Computed values

formula; symmetry; case; functional; remark; result; expt.
rhombohedral NaInSe2; R-3m; -; r²SCAN; -; volume 24.0 Å³/atom; volume 23.79 Å³/atom (diffraction)
orthorhombic strontium zincate; Pnma; -; ensemble Monte Carlo (on r²SCAN's valleys corrected by HSE06); -; "mean velocity of electrons over their first 50 nm at 300 kV/cm 1.596 10⁷ cm/s; drift velocity of electrons at 300 kV/cm 1.66 10⁷ cm/s"; -
tetragonal LaCu2Sb2; P4/nmm; (100) facet; r²SCAN+rVV10; -; work function 3.99 eV; -
triclinic iron titanium trioxide; P-1; gap: own, wavelength: 589, thickness: 500; r²SCAN+U with independent particles and r²SCAN+U's gap, where absorption reaches 1 per μm; by direct transitions alone, 0.07 eV above the indirect gap; photon energy at which absorption reaches 1 per μm 2.06 eV; -
CaCuMn2O6; C2/m; -; r²SCAN+U; -; "largest atomic moment 2.62 μB; magnetisation 0.00 T; lead of parallel spins over the best other order -33.2 meV per magnetic atom"; -
cubic Sr3SbBr3; Pm-3m; -; HSE06, with r²SCAN's spin-orbit correction; -; calculated band gap in the photodiode 2.08 eV; -
orthorhombic yttrium disilicide; Cmmm; -; r²SCAN; -; formation energy -0.56 eV/atom; -
tetragonal MgInGaTe4; I-4; -; r²SCAN+rVV10; -; volume 33.3 Å³/atom; -